Simulation summary

According to HSE, Cs₂PdBiP (Ama2, #40) has a theoretical band-gap energy of 1.3 eV.
When Cu3AsSe4 (I-42m) is measured, the band gap is 0.88 eV (298 K). At the HSE level, famatinite-type Cu₃AsSe₄ shows a theoretical band-gap energy of 0.0 eV.
Experimentally, Sr2YTaO6 (P21/c) has an optical gap of 4.7 eV (at room temperature, from the onset of optical absorption). At the HSE level, strontium yttrium tantalate (P2₁/c, #14) shows a theoretical band-gap energy of 5.5 eV.
According to HSE, Sr₂PtO (R-3m, #166) has a theoretical band-gap energy of 0.7 eV.
According to HSE, lutetium niobate (P4/nbm, #125) has a theoretical band-gap energy of 5.1 eV.
According to r²SCAN, Gd₆PdGaAl (Immm, #71) has a theoretical band-gap energy of 0.0 eV.
At the HSE level, sodium hexafluorohafnate (R3, #146) shows a theoretical band-gap energy of 9.3 eV.
At the HSE level, Mg₂Al₂SbN₅ (P1, #1) shows a theoretical band-gap energy of 3.5 eV.